First-principles data

FrScSe2 (P63/mmc), Ra substituting for Fr, 1 in 8 / hybrid DFT (HSE06) / calculated largest gap near E_F 2.078 eV / calculated E_LUMO − E_HOMO 0.000 eV
InFeB2O6 (R-3) / hybrid DFT (HSE06) (remark: not the ground state) / calculated largest gap near E_F 3.423 eV / calculated E_LUMO − E_HOMO 3.423 eV / largest local magnetic moment (spin contribution) 4.287 μ_B
β′-MoO3 (P2_1/c) / hybrid DFT (HSE06) (remark: doubtful) / calculated largest gap near E_F 2.703 eV / calculated E_LUMO − E_HOMO 2.703 eV; vs experiment: MoO3 (Pnma): band gap = 2.9 eV (direct)
LiMgH3 (R-3), substitutional Zn impurity at the Li site (ZnLi), 1 in 8 / B1WC (remark: doubtful: the moment doesn't fit the electron count, so bands are partly filled on this k-mesh) / calculated largest gap near E_F 2.977 eV / calculated E_LUMO − E_HOMO 0.000 eV / total magnetization of the cell 0.750 μ_B / largest local magnetic moment (spin contribution) 0.199 μ_B
HgPo (P3121) / LDA (VWN) / calculated largest gap near E_F 0.239 eV / calculated E_LUMO − E_HOMO 0.239 eV
Ba2ScBiO6 (Fm-3m), substitutional Sb impurity at the Bi site (SbBi), 1 in 4 / DFT (r2SCAN) / calculated largest gap near E_F 2.341 eV / calculated E_LUMO − E_HOMO 2.341 eV
4H-SnS2 / MS-PBEl / calculated largest gap near E_F 1.627 eV / calculated E_LUMO − E_HOMO 1.627 eV; vs experiment: band gap = 2.22 eV (4-layer polytype, optical absorption)
P4N6O (Pnnm), substitutional As impurity at the P site (AsP) (next to 4 N), 1 in 16 / GW (G0W0 from PBE) / calculated largest gap near E_F 6.296 eV / calculated E_LUMO − E_HOMO 6.296 eV
CsNaTiO3 (Cmcm), S substituting for O (6-fold site), 1 in 18 / TM / calculated largest gap near E_F 3.052 eV / calculated E_LUMO − E_HOMO 3.052 eV
CaHe2ZrF6 (Fm-3m) / hybrid DFT (HSE06) / calculated largest gap near E_F 9.248 eV / calculated E_LUMO − E_HOMO 9.248 eV
ordered In0.25Ga0.75P0.5As0.5 (Amm2) / hybrid DFT (HSE06) / calculated largest gap near E_F 1.360 eV / calculated E_LUMO − E_HOMO 1.360 eV
Ga2SeS (Cm), neutral Ga-on-Se antisite (site 2 of 3), 36-atom cell / HLE16 / calculated largest gap near E_F 1.345 eV / calculated E_LUMO − E_HOMO 0.000 eV
Ba3VO5 (I4/mcm) / hybrid DFT (HSE06) / calculated largest gap near E_F 2.315 eV / calculated E_LUMO − E_HOMO 2.315 eV / largest local magnetic moment (spin contribution) 0.770 μ_B
La2PbSnO6 (R3) / B3PW91 / calculated largest gap near E_F 4.283 eV / calculated E_LUMO − E_HOMO 4.283 eV
Na4Zr2Ge4SO13 (P1) / DSH / calculated largest gap near E_F 6.519 eV / calculated E_LUMO − E_HOMO 6.519 eV
Ba3As2P (P-62m), neutral H interstitial, 36-atom cell / r2SCAN+D3(BJ) / calculated largest gap near E_F 0.600 eV / calculated E_LUMO − E_HOMO 0.000 eV
CsPS3 (Immm), neutral vacancy on the S sublattice (VS) (5-fold site), 40-atom cell / HISS / calculated largest gap near E_F 3.196 eV / calculated E_LUMO − E_HOMO 3.196 eV
Cd2Zn4S3Se3 (Pmm2), neutral Cd vacancy (next to 2 S and 2 Se), 24-atom cell / DFT (r2SCAN) / calculated largest gap near E_F 1.845 eV / calculated E_LUMO − E_HOMO 0.000 eV
Al6N5As (R3), substitutional Ge impurity at the As site (GeAs), 1 in 4 / HISS / calculated largest gap near E_F 2.009 eV / calculated E_LUMO − E_HOMO 1.435 eV / total magnetization of the cell 1 μ_B / largest local magnetic moment (spin contribution) 0.239 μ_B
YScO4 (Cm), Ti substituting for Y, 25% Ti / TM / calculated largest gap near E_F 0.850 eV / calculated E_LUMO − E_HOMO 0.000 eV
ordered W0.5Mo0.5SeTe (P-3m1) / HSE06+D3(BJ) / calculated largest gap near E_F 0.980 eV / calculated E_LUMO − E_HOMO 0.980 eV
Tl2SnTe5 (Fmmm), substitutional Sb impurity at the Te site (SbTe) (4-fold site), 1 in 20 / HISS (remark: doubtful: the k-mesh, or the interpolation on it, may be too coarse) / calculated largest gap near E_F 0.313 eV / calculated E_LUMO − E_HOMO 0.313 eV; vs experiment: undoped Tl2SnTe5 (phase not stated): band gap = 0.25 eV (Seebeck curve shape)
Cd2ZnSSe2 (Pm) / DFT (r2SCAN) / calculated largest gap near E_F 1.175 eV / calculated E_LUMO − E_HOMO 1.175 eV
MgZn2Te3 (Cmc2_1), neutral vacancy on the Mg sublattice (VMg), 24-atom cell / RS-DDH / calculated largest gap near E_F 1.751 eV / calculated E_LUMO − E_HOMO 0.000 eV